CsAlAsH (space group P3m1), ε_biax = +0.8% in the (0001) plane by GW (G0W0@PBE) -> calculated min. direct gap 2.648 eV
PbSnHgSe3 (space group P2_1/m) by optB86b-vdW -> calculated min. direct gap 0.660 eV
kyanite (Al2SiO5) by MVS -> calculated min. direct gap 7.107 eV; vs experimental value: band gap = 9.4 eV (kyanite, 300 K, normal-incidence specular reflectance)
ordered Cd0.5Zn0.5S0.5Se0.5 (space group R3m) by HSE06 -> calculated min. direct gap 1.812 eV; vs experimental value: Cd0.5Zn0.5S0.5Se0.5 (wurtzite, P63mc): band gap = 2.43 eV (film, 300 K, optical transmission)
Hf3PtS2Se6 (space group P2/m), under uniaxial strain of +1% in the [010] direction, other dimensions fixed by HSE06+D3 -> calculated min. direct gap 0.981 eV, E_strained − E_unstrained 0.955 meV per atom, σ (uniaxial, tension positive) 1.371 GPa
Li9BiSb2 (space group Immm), +1.5% biaxial strain parallel to (001), zero out-of-plane strain by PBEsol -> calculated min. direct gap 0.696 eV
CI4 (space group Fdd2) by DD-PBE0 -> calculated min. direct gap 2.244 eV
Bi2O2Se (space group I4/mmm), under uniaxial strain of +1.5% in the [100] direction, other dimensions fixed by PBEsol -> calculated min. direct gap 1.252 eV
SnSeO (space group P31), -0.5% biaxial strain in the (0001) plane by LDA -> calculated min. direct gap 1.239 eV
K2Ba2SbBi (space group P4mm) by HSE06 -> calculated min. direct gap 1.119 eV
CO2 (space group Pbcn), under 2 GPa pressure by HSE06+D3 -> calculated min. direct gap 8.482 eV
SrSn3Ti4O12 (space group Amm2), at 16 GPa by B1WC -> calculated min. direct gap 1.806 eV
Ga2BPAs2 (space group Imm2), +3% biaxial strain in the (001) plane by vdW-DF-cx -> calculated min. direct gap 0.618 eV
MgTa2O6 (space group P4_2/mnm), ε_biax = -4.5% in the (001) plane by HSE06 -> calculated min. direct gap 4.885 eV, hole effective mass (harmonic mean over directions) 1.661 m0, E_strained − E_unstrained 54.29 meV per atom, average in-plane stress (tensile positive) -17.64 GPa; vs experimental value: MgTa2O6 (P42/mnm): optical gap = 4.28 eV (at an unstated temperature, from the absorption edge in transmission, on a single crystal)
K2CdTiO4 (space group I-4), strained +3.38% in shear between [001] and [110] by DD-RSH-CAM -> calculated min. direct gap 6.823 eV
Pb4SSe2Te (space group I-42m) by LAK -> calculated min. direct gap 0.791 eV
C4H5N3O2 (space group P1), under 1.5 GPa pressure by RS-DDH -> calculated min. direct gap 4.456 eV
Cu2ZnSiS2Se2 (space group Fmm2), under 4 GPa pressure by revM06 -> calculated min. direct gap 3.850 eV
InGa3P2As2 (space group R3m), at 8 GPa by LDA -> calculated min. direct gap 0.406 eV
MgSn3O4 (space group P4mm), under 0.5 GPa pressure by HSE06 -> calculated min. direct gap 2.389 eV
NaCdF3 (space group R3c), +1% uniaxial strain along [11-20] by DD-PBE0 -> calculated min. direct gap 8.314 eV, median energy of optical excitations 18.07 eV
Hf2PtS6 (space group P-3m1) by rev-vdW-DF2 -> calculated min. direct gap 1.316 eV
cubic double perovskite Ba2ZnWO6 by PBE0@PBE -> calculated min. direct gap 5.581 eV
SbSO (space group I4/mmm) by HSE06 (remark: doubtful) -> calculated min. direct gap 1.470 eV
cubic K2TeBr6, -3% uniaxial deformation along [001] by GW (G0W0@r²SCAN) -> calculated min. direct gap 3.747 eV
MgSc2Te4 (space group R-3m) by GW (G0W0@r²SCAN) -> calculated min. direct gap 2.678 eV
KCN5O2 (space group Cc), -0.5% biaxial strain in the (001) plane by HSE06 -> calculated min. direct gap 4.343 eV, E_strained − E_unstrained 0.164 meV per atom, average in-plane stress (tensile positive) -0.085 GPa
Ag2SiS3 (space group P21/c), +1% uniaxial strain along [010] by PBEsol -> calculated min. direct gap 1.482 eV
C10H4F2O2S (space group Pnma), under 6 GPa pressure by DD-PBE0 -> calculated min. direct gap 5.463 eV
B2AsBi (space group R3m) by HSE06 -> calculated min. direct gap 0.844 eV
ZnAl2GeN4 (space group Pm) by HSE06@PBE -> calculated min. direct gap 3.058 eV
BaMgPF (space group P4/nmm) by r²SCAN+rVV10 -> calculated min. direct gap 2.107 eV